Simulation summary

hybrid DFT (HSE06) predicts that HfS in P63/mmc has a volume of 16.8 Å³/atom. evGW0@r2SCAN predicts that AlB2P2As in I-4m2 (-1% biaxial strain in the (001) plane) has a calculated energy gap of 1.33 eV. PET-MAD-S 1.6 (machine-learned potential) gives cubic FeSi in Pm-3m, No. 221 (biaxially strained by +1% in the (111) plane) (remark: without LO-TO splitting) a top zone-centre optical mode of 357 cm-1. Experimentally, unstrained FeSi (cubic B20, P213) has a highest zone-centre phonon of 436 cm⁻¹ (Raman scattering). DFT-PBEsol predicts that ilmenite-type MgO3Ti (biaxially strained by +3% in the (11-20) plane, cell otherwise fixed) (remark: without LO-TO splitting) has a top zone-centre optical mode of 672 cm-1. In the lab, unstrained MgO3Ti (R-3) shows a highest zone-centre phonon of 714 cm⁻¹ (powder, 293 K, Raman spectroscopy). DFT-PBEsol gives MoCoSi in P-62m (remark: doubtful) a phonon-limited in-plane resistivity ρ_ab at 300 K of 109.7 micro-ohm cm, a phonon-limited resistivity along the c axis at 300 K of 161.7 micro-ohm cm, a total EPC strength λ of 0.351 and a 300 K electron mean free path of 1.982 nm. DFT (r2SCAN) gives CrMoNi10 in I4/mmm (remark: doubtful) a mean density of states in a window of roughly ±0.4 eV centred on E_F of 1.100 states/eV per atom, a spin polarisation of the electronic states near the Fermi level of -50.39 %, a highest zone-center phonon frequency of the computed cell of 293.6 cm-1, a highest spin moment of any atom of 1.873 Bohr magnetons and a formation energy referenced to the P4/mmm phases of CrNi5 and MoNi5 of -17.35 meV/atom. DFT-PBEsol gives trigonal AsIn6P3Sb2 in P3m1, No. 156 a bulk modulus K of 54 GPa. DFT (r2SCAN) predicts that orthorhombic AlN3Y2 in Immm, No. 71 (biaxially strained by +0.8% in the (010) plane) has a lowest Γ-point phonon frequency excluding acoustic modes (imaginary reported as negative) of -291.9 cm-1, an average high-frequency dielectric constant of 7.690 and a mean long-wavelength refractive index of 2.773. DFT (r2SCAN) gives Sc3TiGa2Co6 in Immm (remark: doubtful: the cells may be in different spin or electronic states, so their differences needn't come from the stated change) a density of 7.080 g/cm3, a mean NN distance of 2.537 Å, a mean Ti–neighbor distance (8 nearest neighbors) of 2.519 Å and a mean Ga–neighbor distance (8 nearest neighbors) of 2.610 Å. AM05 gives monoclinic AsLuO6Sr2 in C2/m, No. 12 (remark: doubtful) a hole eff. mass (directional harmonic avg.) of 2.117 mₑ. hybrid DFT (HSE06) predicts that hexagonal CuGa2Mg6 in P-62m, No. 189 (remark: doubtful: it includes the strain energy of another functional's geometry) has an E_f of -0.12 eV atom⁻¹. DFT (r2SCAN) gives rhombohedral GeMg3Rh3 in R-3m, No. 166 an E_f of -0.57 eV atom⁻¹. TM predicts that Hf4PtPd in P4/mmm (+2.4% uniaxial strain along [001]) has a mean density of states in a window of roughly ±0.2 eV centred on E_F of 0.580 states/eV per atom and a uniaxial stress (tension positive) of 1.979 GPa. DFT (r2SCAN) gives tetragonal InTi3Zn2 in P4/mmm, No. 123 a density of 6.549 g/cm3, a mean NN distance of 2.767 Å, an a of 2.879 Å, a c-axis length of 11.90 Å and a mean distance d_avg of the 12 nearest atoms from the In site of 2.983 Å. LDA+U gives tetragonal Cl5CoCs2F in I4mm, No. 107 a net magnetization of 0.33 μB per atom. revTPSS predicts that B1 CHf (uniaxial strain ε = +0.5% along [110]) has a mean density of states in a window of roughly ±0.2 eV centred on E_F of 0.142 states/eV per atom, an E_strained − E_unstrained of 0.407 meV/atom and a uniaxial stress (tension positive) of 2.189 GPa. DFT-PBEsol gives TaWMo4 in P-3m1 a volume of 15.7 Å³/atom. WC gives tetragonal AsGa3N2 in I-4m2, No. 119 a mean density of states in a window of roughly ±0.2 eV centred on E_F of 0.103 states/eV per atom. DFT-PBEsol predicts that Y4NS3 in I4/mmm has a C33 of 254.8 GPa, a C44 of 45.94 GPa, a Poisson's ratio from the Hill-averaged bulk and shear moduli of 0.244, an aggregate compressional wave velocity V_P of 6.244 km/s, a transverse acoustic velocity v_T in polycrystalline form of 3.632 km/s and a Debye temperature Θ_D from the average sound velocity of 449.4 K. DFT (r2SCAN) predicts that tetragonal HfRu3Ta2 in P4/mmm, No. 123 (at the lattice parameters of HfZr2Ru3) has a mean NN distance of 2.799 Å and a mean distance d_avg of the 8 nearest atoms from the Ta site of 2.788 Å. evGW0@PBEsol gives tetragonal Mg2SeTe in I-42d, No. 122 a calculated smallest direct gap of 3.622 eV. r2SCAN+rVV10 gives VS2 in R-3m a density of 3.530 g/cm3, a mean NN distance of 2.356 Å, an a of 3.243 Å, a c-axis length of 17.83 Å and a mean distance d_avg of the 6 nearest atoms from the V site of 2.356 Å. DFT (r2SCAN) gives orthorhombic GeNiPtSi in Pmn2_1, No. 31 an a of 3.541 Å, a lattice parameter b of 5.456 Å, a c-axis length of 5.919 Å, a density of 10.30 g/cm3 and a mean NN distance of 2.369 Å. DFT-PBEsol gives MoIr in P4/mmm (remark: without LO-TO splitting) a top zone-centre optical mode of 169 cm-1.